{"formula": "Pb3Hg3S4Se2", "sg": "P3m1", "xc": "r²SCAN", "volume per atom [Å³/atom]": 31.7}
{"formula": "4H-SiC", "xc": "r²SCAN", "a-axis lattice constant [Å]": 3.077, "c [Å]": 10.07, "ρ [g cm⁻³]": 3.225, "nearest-neighbor distance averaged over all atoms [Å]": 1.884, "minimum first-shell distance around C [Å]": 1.883, "maximum first-shell C–neighbour separation r_max [Å]": 1.894, "experimental value": "a = 3.081, c = 10.085 Å (4H), density 3.16 g/cm³ (4H)"}
{"formula": "tetragonal K4Rb2Au4BrCl", "sg": "I-4m2, tetragonal", "xc": "GGA-PBEsol", "volume per atom [Å³/atom]": 30.1}
{"formula": "cubic PtInSi", "sg": "F-43m, cubic", "xc": "PET-MAD-S 1.6 (machine-learned potential)", "compression modulus [GPa]": 120}
{"formula": "monoclinic HfZrSn2S8", "sg": "Cm, monoclinic", "xc": "r2SCAN+D3(BJ)", "E_form [eV/atom]": -1.24}
{"formula": "stannite-type CuMn2InSe4", "sg": "I-42m, tetragonal", "case": "(001) biaxial strain, ε = -2.25%", "xc": "GGA-PBEsol", "calculated minimum direct band gap [eV]": 0.909}
{"formula": "orthorhombic CsRbLi4Sb2", "sg": "Pmm2, orthorhombic", "xc": "sX-LDA", "calculated band gap [eV]": 0.91}
{"formula": "orthorhombic TiPt5", "sg": "Cmmm, orthorhombic", "xc": "r²SCAN", "volume per atom [Å³/atom]": 15.1}
{"formula": "hexagonal HfPdGa", "sg": "P-6m2, hexagonal", "xc": "MS2", "remark": "doubtful: the cell isn't fully relaxed", "volume per atom [Å³/atom]": 16.5, "experimental value": "HfPdGa (P-62c): volume 16.99 Å³/atom (293 K, diffraction)"}
{"formula": "Al3P2As", "sg": "I-4m2", "case": "+1.5% biaxial strain in the (001) plane", "xc": "GFN1-xTB (tight binding)", "remark": "without LO-TO splitting", "highest optical phonon frequency at Γ [cm-1]": 394}
{"formula": "Ga4N2PAs", "sg": "P-42m", "xc": "r²SCAN", "ρ [g cm⁻³]": 5.377, "nearest-neighbor distance averaged over all atoms [Å]": 2.121, "a-axis lattice constant [Å]": 5.044, "c [Å]": 5.011, "mean distance between the gallium site and the 4 closest atoms [Å]": 2.188}
{"formula": "cubic BaSrMnWO6", "sg": "F-43m, cubic", "xc": "WC", "maximum local spin moment [Bohr magnetons]": 4.428}
{"formula": "WCoPt", "sg": "Imm2", "xc": "WC", "near-Fermi-level density of states (DOS, window half-width ≈ 0.2 eV) [states/eV per atom]": 0.784, "average vF [10⁵ m/s]": 3.968}
{"formula": "Sc3InAlN5", "sg": "Imm2", "xc": "PET-OMAD-S (machine-learned potential)", "remark": "without LO-TO splitting", "highest optical phonon frequency at Γ [cm-1]": 675}
{"formula": "Ba2NiZnAs2", "sg": "P-6m2", "xc": "r²SCAN", "remark": "doubtful", "free-carrier plasma energy in the c direction [eV]": 1.561}
{"formula": "Ga2SeS", "sg": "R3m", "xc": "r2SCAN0", "calculated minimum direct band gap [eV]": 3.154}
{"formula": "monoclinic MgHg3SSe2Te", "sg": "Cm, monoclinic", "case": "+2.4% (100) biaxial strain, out-of-plane dimension fixed", "xc": "r²SCAN", "E_strain [meV/atom]": 11.00, "average in-plane stress (σxx + σyy)/2 (tensile > 0) [GPa]": 2.400}
{"formula": "cubic ZrFeRhGa", "sg": "F-43m, cubic", "xc": "HSEsol", "calculated minimum direct band gap [eV]": 0.800, "Hill-averaged shear modulus GH [GPa]": 123.1, "aggregate Young's modulus Y (VRH) [GPa]": 308.6, "c11 [GPa]": 351.9, "c12 [GPa]": 137.0, "c44 [GPa]": 134.8}
{"formula": "monoclinic ThSe2Cl2", "sg": "C2/m, monoclinic", "case": "(001) biaxial strain, ε = -3%", "xc": "HSE06+D3(BJ)", "volume per atom [Å³/atom]": 27.0}
{"formula": "trigonal GeSc4STe6", "sg": "P-3m1, trigonal", "xc": "r2SCAN+rVV10", "lowest optical-branch frequency at the BZ center (negative for an imaginary mode) [cm-1]": 17.68}
{"formula": "LiHfPtTl", "sg": "F-43m", "xc": "LDA", "hole effective mass (harmonic mean over directions) [m0]": 0.504}
{"formula": "InGa3AlN5", "sg": "R3m", "case": "-0.8% biaxial strain in the (0001) plane", "xc": "HSE", "lowest optical-branch frequency at the BZ center (negative for an imaginary mode) [cm-1]": 70.36}
{"formula": "orthorhombic MgSbAs", "sg": "I212121, orthorhombic", "xc": "SevenNet-0 (machine-learned potential)", "vt (polycrystal) [km/s]": 1.484, "Debye characteristic temperature from elastic data [K]": 164.4}
{"formula": "tetragonal In5GaAs6", "sg": "P-4m2, tetragonal", "case": "cell parameters taken from In5GaP6", "xc": "AM05", "calculated band gap [eV]": 0.22}
{"formula": "triclinic ZnIn3BiTe4", "sg": "P1, triclinic", "xc": "PET-OMat-S+D3(BJ) (machine-learned potential)", "remark": "without LO-TO splitting", "highest optical phonon frequency at Γ [cm-1]": 186}
{"formula": "cubic HfRhP", "sg": "F-43m, cubic", "xc": "rSCAN", "electron band mass [m0]": 0.65}
{"formula": "cubic Fe3PdO", "sg": "Pm-3m, cubic", "xc": "optB86b-vdW+SOC", "total magnetic moment per atom [μB/atom]": 1.60}
{"formula": "HfS2", "sg": "R-3m", "case": "+1% uniaxial strain along [0001]", "xc": "PBE0", "remark": "doubtful: the step to a band edge, which was taken from another method's bands, may not hold here", "calculated band gap [eV]": 2.73, "experimental value": "unstrained HfS2 (hexagonal): band gap 2.0 eV (indirect)"}
{"formula": "rhombohedral Mg2Pb3S3Se2", "sg": "R-3m, rhombohedral", "case": "(10-10) biaxial strain, ε = +1%", "xc": "HSE", "a-axis lattice constant [Å]": 4.037, "c [Å]": 51.15, "ρ [g cm⁻³]": 6.319, "nearest-neighbor distance averaged over all atoms [Å]": 2.809, "minimum first-shell distance around S [Å]": 2.687, "maximum first-shell S–neighbour separation r_max [Å]": 2.993}
{"formula": "LuCuOS", "sg": "R-3m", "xc": "MACE-MPA-0 (machine-learned potential)", "Hill-averaged shear modulus GH [GPa]": 61.02, "aggregate Young's modulus Y (VRH) [GPa]": 156.0, "c11 [GPa]": 203.4, "c12 [GPa]": 91.27, "c13 [GPa]": 66.34, "c33 [GPa]": 201.6}
{"formula": "monoclinic Mg5S2SeTe2", "sg": "Cm, monoclinic", "xc": "PBEsol+D3(BJ)", "volume per atom [Å³/atom]": 26.7}
{"formula": "cubic Cs6OTe2", "sg": "Fm-3m, cubic", "xc": "r²SCAN", "hole effective mass (harmonic mean over directions) [m0]": 0.657}